DFT results

At the DFT (r2SCAN) level, Ti3O4 (I4/mmm, no. 139) shows a formation enthalpy of -3.0 eV/atom.
At the r²SCAN+U level, Ruddlesden–Popper Sr3V2O7 shows a formation enthalpy of -3.0 eV/atom.
According to DFT (r2SCAN), Sc3Tc (P6_3/mmc, no. 194) has a formation enthalpy of 0.0 eV/atom.
According to DFT (r2SCAN), Cu2MnSe4 (P-3m1, no. 164) has a formation enthalpy of -0.4 eV/atom.
At the DFT (r2SCAN) level, α-Ta3P shows a formation enthalpy of -0.7 eV/atom.
According to hybrid DFT (HSE06), BaAu2GeSe4 (I222, no. 23) has a formation enthalpy of -0.8 eV/atom.
According to DFT (r2SCAN), Sc4Pt2In5 (P2/m, no. 10) has a formation enthalpy of -0.8 eV/atom.
According to DFT (r2SCAN), KPO2F2 (Pnma, no. 62) has a formation enthalpy of -2.7 eV/atom.
According to r²SCANh, Y2NS (R-3m, no. 166) has a formation enthalpy of -2.1 eV/atom.
At the r²SCAN+rVV10 level, Cs2HgInBr6 (Fm-3m, no. 225) shows a formation enthalpy of -1.3 eV/atom.
At the DFT (r2SCAN) level, SnV2O6 (P-31m, no. 162) shows a formation enthalpy of -2.3 eV/atom.
According to DFT (r2SCAN), K2Zn5As4 (Cmcm, no. 63) has a formation enthalpy of -0.4 eV/atom.
At the DFT (r2SCAN) level, Fe3Ir (Fm-3m, no. 225) shows a formation enthalpy of -0.2 eV/atom.
According to DFT (r2SCAN), Mg4Au2In5 (P2/m) has a formation enthalpy of -0.3 eV/atom.
According to r²SCANh, Zn3TeSe2 (Cc, no. 9) has a formation enthalpy of -0.8 eV/atom.
According to r²SCAN+U, FeAsO4 (Imma) has a formation enthalpy of -1.5 eV/atom. Experiment gives FeAsO4 (P21/c) a formation enthalpy of -899 kJ/mol, or -1.553 eV/atom (298.15 K, calorimetry).